orthorhombic Lu2TlF7 (Cmmm) by r2SCAN+SOC (remark: doubtful: it includes the strain energy of another functional's geometry) → formation energy -3.87 eV per atom
Y6SbP2S3 (C2/m) by PBEsol → formation energy -1.85 eV per atom
trigonal GaAl3As3Sb(11-20) (P3m1), 8.2 Å thin film by PBEsol → surface energy 0.59 J/m²
In5Ga3Te8 (I4/mmm), neutral H interstitial, 32-atom cell by r2SCAN → largest shift of a host atom 0.665 Å
palmierite-type Ba3V2O8 by HSE06 → theoretical widest gap near the Fermi level 5.494 eV, theoretical gap between filled and empty levels 5.494 eV; vs observed: optical gap = 3.57 eV (powder, diffuse reflectance edge)
La4Pt2Pd2As3P (Imm2) by PBEsol → formation energy -1.30 eV per atom
tetragonal NbIr (P4/mmm), niobium-site tantalum, 1 in every 16 substituted by MGGAC → density of states within about 0.4 eV of the Fermi level 0.800 states/eV per atom
monoclinic Si7C3 (Cm), silicon-site aluminum (site 4 of 7), 1 in every 21 substituted by PET-OMAD-S (machine-learned potential) → substitution energy 0.05 eV